Simulation summary

TaNbWCo9 in Amm2 | TM | electronic DOS in a window of about ±0.4 eV centered on the Fermi energy: 0.822 states/eV per atom
CoPtNiSi6 in P3m1, trigonal, neutral vacancy on the Pt sublattice (VPt), 36-atom cell | PBEsol | electronic DOS in a window of about ±0.4 eV centered on the Fermi energy: 0.258 states/eV per atom
ZrCoSi2 in Immm | HSE06 | electronic DOS in a window of about ±0.4 eV centered on the Fermi energy: 0.262 states/eV per atom
TiAl3-type Pd3In | PBEsol (remark: doubtful: the average over energy may be far from the value at the Fermi level itself, and can even change the other way) | electronic DOS in a window of about ±0.4 eV centered on the Fermi energy: 0.584 states/eV per atom
Sc2SbTe in R-3m, rhombohedral, neutral vacancy on the Sb sublattice (VSb), 28-atom cell | HISS | electronic DOS in a window of about ±0.4 eV centered on the Fermi energy: 0.449 states/eV per atom
NpB2C in R-3m, rhombohedral | PBEsol | electronic DOS in a window of about ±0.4 eV centered on the Fermi energy: 1.248 states/eV per atom | spin polarization near the Fermi level: 70.60 % | maximum spin magnetic moment on a single atom: 2.803 Bohr magnetons [experimental value: ordered moment 1.05 μB (for Np, 4 K, 237Np Mössbauer spectroscopy)]
Sr2Pt4AlGe3 in P-4m2 | r²SCAN | electronic DOS in a window of about ±0.4 eV centered on the Fermi energy: 0.507 states/eV per atom
Zr2Pd4ZnAl in P-3m1, In substituting for Pd (next to 4 Pd, 3 Zn and 4 Zr), 1 in 16 | AM05 | electronic DOS in a window of about ±0.4 eV centered on the Fermi energy: 0.579 states/eV per atom
TiNi2Al5 in I4/mmm, tetragonal, neutral vacancy on the Al sublattice (VAl) (13-fold site), 32-atom cell | r2SCAN+rVV10 | electronic DOS in a window of about ±0.4 eV centered on the Fermi energy: 0.404 states/eV per atom
Y2PTe in R-3m, neutral Te vacancy, 28-atom cell | HSE06 | electronic DOS in a window of about ±0.4 eV centered on the Fermi energy: 0.337 states/eV per atom
tetragonal diiron boride in I4/mcm, tetragonal | HISS | electronic DOS in a window of about ±0.4 eV centered on the Fermi energy: 0.236 states/eV per atom | spin polarization near the Fermi level: -1.22 % | maximum spin magnetic moment on a single atom: 2.858 Bohr magnetons [experimental value: ordered moment 1.9 μB (tetragonal CuAl2-type, for Fe)]
PtCuTe4 in P2/m, monoclinic, Cu-site Co (CoCu), 1 in 8 | HSE06 | electronic DOS in a window of about ±0.4 eV centered on the Fermi energy: 0.364 states/eV per atom
TiIr2Ga in P4/mmm, Hf substituting for Ti, 1 in 8 | LDA (VWN) | electronic DOS in a window of about ±0.4 eV centered on the Fermi energy: 0.520 states/eV per atom
NiIn2Te4 in I-4, tetragonal, Te-site Sb (SbTe), 1 in 20 | r²SCAN | electronic DOS in a window of about ±0.4 eV centered on the Fermi energy: 0.703 states/eV per atom
ZrSnPtSe6 in P3m1, Sb substituting for Pt, 1 in 4 | rev-vdW-DF2 | electronic DOS in a window of about ±0.4 eV centered on the Fermi energy: 0.274 states/eV per atom
Ru2Al3 in I4/mmm, tetragonal | HSE03 | electronic DOS in a window of about ±0.4 eV centered on the Fermi energy: 0.212 states/eV per atom
Sr5InGe2 in Fmmm | HSE06 | electronic DOS in a window of about ±0.4 eV centered on the Fermi energy: 0.598 states/eV per atom
Sc2Hf2Co3 in R-3m, rhombohedral, Sc-site Zr (ZrSc), 1 in 8 | r2SCAN+SOC | electronic DOS in a window of about ±0.4 eV centered on the Fermi energy: 0.524 states/eV per atom
Ca6Pt5Au in Immm, orthorhombic | HSE06 | electronic DOS in a window of about ±0.4 eV centered on the Fermi energy: 0.185 states/eV per atom
Hf8CN7 in P2/m, neutral N vacancy (site 3 of 5), 32-atom cell | OFR2 | electronic DOS in a window of about ±0.4 eV centered on the Fermi energy: 0.260 states/eV per atom
Ti4CrCN4 in C2/m, monoclinic | PBEsol (remark: not the ground state; doubtful: the average over energy may be far from the value at the Fermi level itself, and can even change the other way) | electronic DOS in a window of about ±0.4 eV centered on the Fermi energy: 0.452 states/eV per atom
Hf2Nb2CN3 in P4/mmm, tetragonal, neutral vacancy on the Hf sublattice (VHf) (next to 2 C and 4 N), 32-atom cell | v2-sregTM | electronic DOS in a window of about ±0.4 eV centered on the Fermi energy: 0.304 states/eV per atom
Nb10CuRh in C2/m, monoclinic | PBEsol | electronic DOS in a window of about ±0.4 eV centered on the Fermi energy: 0.938 states/eV per atom | modulus of rigidity (Hill average): 60.13 GPa | Young's modulus (Voigt–Reuss–Hill average): 163.3 GPa | largest normal-mode wavenumber at the simulation cell's Brillouin-zone center: 248.7 cm⁻¹ | Poisson's ratio from the Hill-averaged bulk and shear moduli: 0.358 | longitudinal sound speed in the polycrystalline material: 5.470 km/s
SrNiAl2 in Cmcm, orthorhombic, Al-site Tl (TlAl), 1 in 16 | MS-B86bl | electronic DOS in a window of about ±0.4 eV centered on the Fermi energy: 0.501 states/eV per atom